ZrWSe$_4$ [#160], superlattice, 1/1 stacking by optB88-vdW => electronic DOS in a window of about ±0.4 eV centered on the Fermi energy 0.295 states/eV per atom, G$_{Hill}$ 21.51 GPa, VRH Young's modulus 55.26 GPa, c$_{11}$ 132.5 GPa, c$_{12}$ 54.07 GPa, c$_{13}$ 11.09 GPa
B19 WIr by WC => electronic DOS in a window of about ±0.4 eV centered on the Fermi energy 0.641 states/eV per atom
Ir$_2$In$_3$ [#164] by HISS+SOC => electronic DOS in a window of about ±0.4 eV centered on the Fermi energy 0.451 states/eV per atom
Ti [P6/mmm] by SCAN => electronic DOS in a window of about ±0.4 eV centered on the Fermi energy 1.055 states/eV per atom
HfZrAl3 [C2], 4 + 4 superlattice by GGA-PBEsol => electronic DOS in a window of about ±0.4 eV centered on the Fermi energy 0.545 states/eV per atom
PdAl$_2$ [#225] by GGA-PBEsol => electronic DOS in a window of about ±0.4 eV centered on the Fermi energy 0.386 states/eV per atom
Ti$_3$Pb [#223] by rMS-RPBEl (remark: doubtful: the cells may be in different spin or electronic states, so their differences needn't come from the stated change) => electronic DOS in a window of about ±0.4 eV centered on the Fermi energy 1.222 states/eV per atom
AlB2-type ZrB2 [P6/mmm] by HSE => electronic DOS in a window of about ±0.4 eV centered on the Fermi energy 0.093 states/eV per atom, G$_{Hill}$ 252.0 GPa, VRH Young's modulus 567.2 GPa, c$_{11}$ 604.4 GPa, c$_{12}$ 57.81 GPa, c$_{13}$ 120.9 GPa; vs measured: shear modulus 220 GPa (ceramic), Young's modulus 503 GPa (hexagonal), C11 567.8 GPa (single crystal, 300 K), C12 57 GPa (hexagonal), C13 121 GPa (hexagonal)
Mo$_3$Rh [#223] by r2SCAN+SOC => electronic DOS in a window of about ±0.4 eV centered on the Fermi energy 1.136 states/eV per atom
HfTiZnN [P2/m], 1 + 1 superlattice by r²SCAN => electronic DOS in a window of about ±0.4 eV centered on the Fermi energy 0.450 states/eV per atom
Sc2Ag2Cu2InGa [P-4m2], 3 + 3 superlattice by v2-sregTM => electronic DOS in a window of about ±0.4 eV centered on the Fermi energy 0.368 states/eV per atom
HfPdRuCu [#123], superlattice, 1/1 stacking by LDA => electronic DOS in a window of about ±0.4 eV centered on the Fermi energy 0.586 states/eV per atom